Computed values

Compound & Space group & Theory & Mean atomic volume [Å^3/atom] & experiment \\
\hline
Mg14VGa & Amm2 & r2SCAN meta-GGA & 21.4 & - \\
CaTi2O(PO4)2 & Pnma & r2SCAN+U & 12.4 & - \\
RbNpCl6 & P-31c & r2SCAN+rVV10 & 32.1 & - \\
CoGaAl & Pnma & r2SCAN meta-GGA & 14.7 & - \\
La5Ir2Sb & I4/mcm & r2SCAN meta-GGA & 29.1 & - \\
C38H8F20Mo2N2O8 & P-1 & r2SCAN+rVV10 & 11.3 & - \\
Sb3Te2Se2 & C2/m & r2SCAN+rVV10 & 30.5 & - \\
Cs2BiPuO6 & Fm-3m & r2SCAN meta-GGA & 17.2 & - \\
InHf5S8 & C2/m & r2SCAN meta-GGA & 21.4 & - \\
Rb2USi4O12 & P-1 & r2SCAN meta-GGA & 15.7 & volume 15.75 Å³/atom (293 K, diffraction) \\
La3YTe6 & Pnnm & r2SCAN+rVV10 & 33.6 & - \\
LiRhTiO4 & Imma & r2SCAN meta-GGA & 10.6 & - \\
C40 VGe2 & - & r2SCAN meta-GGA & 14.4 & - \\
TiRhPtZn & I-4m2 & r2SCAN meta-GGA & 14.3 & - \\
Rb3ScNb2O8 & P-3m1 & r2SCAN meta-GGA & 17.6 & - \\
ZnMnF4 & Pnc2 & r2SCAN+U & 12.1 & - \\
Sr3Ni2 & Cmmm & r2SCAN meta-GGA & 31.6 & - \\
Hf4W2C3P3 & C2/c & r2SCAN meta-GGA & 14.1 & - \\
SrMnRhP2 & I-4m2 & r2SCAN meta-GGA & 18.5 & - \\
Mn5Ru3 & Pmmm & r2SCAN meta-GGA & 13.7 & - \\
Rb4Mn3Cl10 & I4/mmm & r2SCAN+U+rVV10 & 26.9 & - \\
Hf6IrSe2 & P-62m & r2SCAN meta-GGA & 19.3 & - \\
YbAcS3 & Cmcm & r2SCAN meta-GGA & 25.1 & - \\
HfTiMoZn & P4mm & r2SCAN meta-GGA & 17.0 & - \\